CaAlTaO5 (P21/c): theory against experiment

### Volume
| source | value | notes |
|---|---|---|
| r2SCAN meta-GGA | 12.59 Å³/atom | calculated |
| experiment | 12.47 Å³/atom | 170 K, diffraction |